hybrid DFT (HSE06) predicts that SnAg₃Au₃In₅ (P3m1) has a mean atomic volume of 23 Å³ per atom.
WC gives Mg₂Sc₆N (Fm3̄m) a D(E) averaged from about 0.2 eV below to about 0.2 eV above E_F of 1.117 states/eV per atom.
hybrid DFT (HSE06) predicts that TiPdGe (F-43m) has a calculated electronic band gap of 1.0 eV.
EAM (force field) predicts that C14 Laves phase TaCo₂ ((0001)-plane biaxial strain: +1%) has a mean atomic volume of 13 Å³ per atom. As measured, unstrained TaCo2 (Fd-3m) has a volume of 12.59 Å³/atom (diffraction).
hybrid DFT (HSE06) predicts that Zn₅In₂S₈ (I4̄m2) has an a-axis length of 7.730 Å, a unit cell dimension c of 11.01 Å, a crystal density of 4.104 g/cm3 and a mean distance to the closest neighbouring atom of 2.346 Å.
MACE-MPA-0 (machine-learned potential) gives Zr₃PtNiZnAl₃ (P6̄) a bulk modulus K of 126 GPa.
HSEsol predicts that hexagonal WC (P-6m2) (+1.2% uniaxial strain along [1-100]) has a D(E) averaged from about 0.2 eV below to about 0.2 eV above E_F of 0.095 states/eV per atom, a strain energy of 3.267 meV atom⁻¹ and a uniaxial stress (tension positive) of 8.536 GPa.
HSE06+D3(BJ) gives C₁₁H₁₇NO₃ (P1) (uniaxial strain ∥ [001]: -1.5%) (remark: doubtful) a hole conductivity effective mass (directional harmonic mean) of 5.798 m_0.